Computed values

HSE06+D3 run on calcium dicarbide (CaC2) (P63/mmc) finished: magnetic moment = 0.00 μB/atom
LDA run on Ge1 Mo1 Si1 (Pnma) finished: density = 7.89 g/cm³, energy above competing phases = 29 meV/atom, states at Fermi level = 0.10 per eV per atom
r2SCAN run on Au11 Cu5 Pd4 (C2/m) finished: formation energy = -0.07 eV/atom
r2SCAN run on N16 Y7 Zr8 (R-3m) finished: formation energy = -1.91 eV/atom
r2SCAN run on Cu2 K1 Na2 Ni4 Sn6 Zr5 (P3m1) finished: volume = 23.5 Å³/atom
r2SCAN+rVV10 run on Ba1 Sn2 Te2 (P-3m1), (01-11) facet finished: surface energy = 0.39 J/m2
r2SCAN+rVV10 run on Hf1 S1 Te4 Y2 (Pnma) finished: magnetic moment = 0.00 μB/atom
r2SCAN run on B1 Ge3 Mn5 (P63/mcm) finished: volume = 12.4 Å³/atom
the study of a defect (r2SCAN+rVV10, against HSE06's band edges) run on K3SbO (P-1), interstitial H finished: defect's formation energy in mid-gap, under the growth that favours it = 1.01 eV
r2SCAN run on Ag2 Sc3 Zn2 (I4/mmm), neutral vacancy on the zinc sublattice finished: change of the net moment by a vacancy = 0.00 μB
r2SCAN run on Co1 Mg2 Ni3 (P63/mmc), hydrogen interstitial finished: change of the cell's net moment with one H atom added = -0.16 μB, net moment lost on adding one H atom = 0.16 μB
r2SCAN run on Hf3 Ni1 S6 (P21/m) finished: density = 6.54 g/cm³, energy above competing phases = 5 meV/atom, cohesive energy = 5.77 eV/atom
r2SCAN run on Ba1 N2 Ti1 (P4/nmm), (001) facet (remark: on (001), N next to Ba, H to Ba and N) finished: barrier to splitting adsorbed NH3 in r2SCAN = 0.15 eV, transition-state energy for splitting NH3 in r2SCAN = -0.32 eV
r2SCAN run on germanium(II) telluride (GeTe) (P213) finished: volume = 28.4 Å³/atom [experiment: GeTe (Fm-3m): volume 27.16 Å³/atom (diffraction)]
PBEsol run on B1 In1 Pd8 (P3m1) finished: density = 11.28 g/cm³, energy above competing phases = 21 meV/atom, states at Fermi level = 0.62 per eV per atom
r2SCAN run on lanthanum trialuminide (LaAl3) (P63/mmc), (10-11) facet finished: surface energy = 1.06 J/m2
r2SCAN run on Ge2 Ni3 (P-6m2) finished: volume = 12.8 Å³/atom
r2SCAN+rVV10 run on As1 Ca4 La1 Se4 (I4/m) finished: bulk modulus = 56 GPa
r2SCAN run on Pd20 Te7 (R-3) (remark: −1.41 eV on another face) finished: adsorption energy of CO by r2SCAN = -1.84 eV
HSE06 run on cristobalite-type boron arsenate finished: complexity factor of the electrons in HSE06 = 1, electron mass in HSE06, in the lightest direction = 0.60 mₑ, electron mass in HSE06, in the heaviest direction = 0.68 mₑ, least vertical distance from the electrons' band to the next, near its edge, in HSE06 = 2.88 eV, assured complexity factor of the electrons in HSE06 = 1, assured density-of-states mass of the electrons in HSE06 = 0.63 mₑ
r2SCAN run on N5 Y4 Zr1 (I4/m) finished: formation energy = -1.97 eV/atom
r2SCAN run on Sn4 Ta1 Tc24 (I-43m), NM calculation finished: formation energy = -0.03 eV/atom
r2SCAN+rVV10 run on O6 Pb3 Ti1 (Cmc21) finished: density = 8.36 g/cm³, energy above competing phases = 113 meV/atom, cohesive energy = 4.90 eV/atom
r2SCAN+rVV10 run on C3 La1 O1 (P-3m1) finished: theoretical band gap = 0.00 eV
LDA run on Au5 B2 Ge1 Pt9 (P31m) finished: magnetic moment = 0.00 μB/atom
r2SCAN+rVV10 run on Bi3 S6 Sb1 (Pm) finished: shear modulus = 11.8 GPa, Young's modulus = 31.7 GPa
r2SCAN run on cubic antiperovskite Ca3PbO, (210) facet finished: surface energy = 1.04 J/m2
r2SCAN+D4 run on C6 La1 Si1 (P-1), (001) facet finished: work function = 3.47 eV
r2SCAN+rVV10 run on CaLa2O2F4 (I4/mmm) finished: density = 5.18 g/cm³, energy above competing phases = 17 meV/atom, cohesive energy = 6.43 eV/atom
r2SCAN run on Al1 Mg1 Pd2 (Fm-3m), (221) facet finished: surface energy = 1.42 J/m2
r2SCAN run on Ba4 Cs1 O4 (I4/m) finished: bulk modulus = 46 GPa
r2SCAN run on C3 Ta2 W1 (Immm) finished: shear modulus = 213 GPa, Young's modulus = 532 GPa